Simulation summary

Q: What does LDA give for 3R-GaSe?
A: The volume is 23.5 Å³ per atom.
Experimentally, GaSe (P63/mmc) has a volume of 24.13 Å³/atom (diffraction).